Simulation summary

compound & symmetry & system & functional & volume [Å³ per atom] & experiment \\
\hline
monoclinic N4Ti3V2 & C2/m, monoclinic & at 4 gigapascals & PBEsol & 9.7 & - \\
rhombohedral C2HfTa & R-3m, rhombohedral & -1% equibiaxial strain in (10-10) & PET-OMat-S (machine-learned potential) & 11.6 & - \\
orthorhombic ClH3Si & Cmc21, orthorhombic & - & r2SCAN+D3(BJ) & 15.8 & - \\
AgAuZnSiS4 & I-4 & - & PET-MAD-S 1.6 (machine-learned potential) & 20.6 & - \\
CSi7 & P-4m2 & +1.5% uniaxial strain along [110] & PBEsol & 17.4 & - \\
tetragonal CaNa2Se4Si & I-42m, tetragonal & - & PET-OMat-S (machine-learned potential) & 27.1 & - \\
Cd2Hg3ZnS6 & Cm & at 8 GPa & PBEsol & 21.8 & - \\
cubic PoYb & Fm-3m, cubic & - & TM & 32.0 & volume 35.00 Å³/atom (diffraction) \\
MgGa2Se3Te & P1 & P1 order with 42% unlike pairs & r2SCAN & 27.3 & - \\
monoclinic Al2Ge2O7 & C2/c, monoclinic & - & rigid-ion Morse (force field) & 11.4 & volume 11.39 Å³/atom (diffraction) \\
V2WCr2 & R-3m & - & PET-OMat-S (machine-learned potential) & 13.2 & - \\
orthorhombic AgSe3Sn2 & Immm, orthorhombic & +1% equibiaxial strain in (001) & PBEsol & 23.8 & - \\
orthorhombic CaIrLaZn & Amm2, orthorhombic & under uniaxial strain of -0.75% in the [001] direction & PBEsol & 23.6 & - \\
hexagonal AgBa2CuSb2 & P-6m2, hexagonal & under uniaxial strain of +1% in the [11-20] direction & N12 & 29.6 & - \\
MnFe11Pt2Pd2 & Amm2 & -1.6% biaxial strain in the (100) plane & PBEsol & 12.3 & - \\
Y2Ag2In3 & C2/m & - & PET-OMat-S (machine-learned potential) & 24.0 & - \\
orthorhombic BeCu2PbTe4 & Fmm2, orthorhombic & - & SevenNet-0 (machine-learned potential) & 28.7 & - \\
SnSi8C & R3m & at 3 GPa & PBEsol & 18.6 & - \\
cubic CoH6Rb3 & Fm-3m, cubic & - & PBEsol & 14.9 & - \\
rhombohedral BrCrTe & R3m, rhombohedral & - & rVV10 & 27.0 & - \\
triclinic GaHg2NaS4 & P1, triclinic & - & PBEsol & 24.2 & - \\
tetragonal Ba2Bi5Sn & I4mm, tetragonal & - & HISS & 34.1 & - \\
rhombohedral Cu5Ir & R32, rhombohedral & -0.75% equibiaxial strain in (10-10) & HSE12s & 12.4 & - \\
trigonal AsGa2P5Sb4 & P3m1, trigonal & - & PBEsol & 26.7 & - \\
tetragonal Ag6AlCo & P4/mmm, tetragonal & +2.25% equibiaxial strain in (001) & MACE-MPA-0 (machine-learned potential) & 16.9 & - \\
CrB-type ScSi & - & at 4 gigapascals & r2SCAN & 17.5 & - \\
tetragonal AsSbSc2 & P4/mmm, tetragonal & - & r2SCAN & 23.1 & - \\
tetragonal Al8CoGa4La2Pt & I4/mmm, tetragonal & - & r2SCAN+rVV10 & 18.2 & - \\
rhombohedral BiScTe3 & R3m, rhombohedral & - & r2SCAN & 33.1 & - \\
tetragonal Au4Si & I-42m, tetragonal & - & PET-OMat-S (machine-learned potential) & 18.5 & - \\
rhombohedral C3N2NbRu4 & R-3m, rhombohedral & - & PBEsol & 10.2 & - \\
TaPtSi & Pnma & - & PET-OMat-S (machine-learned potential) & 15.3 & - \\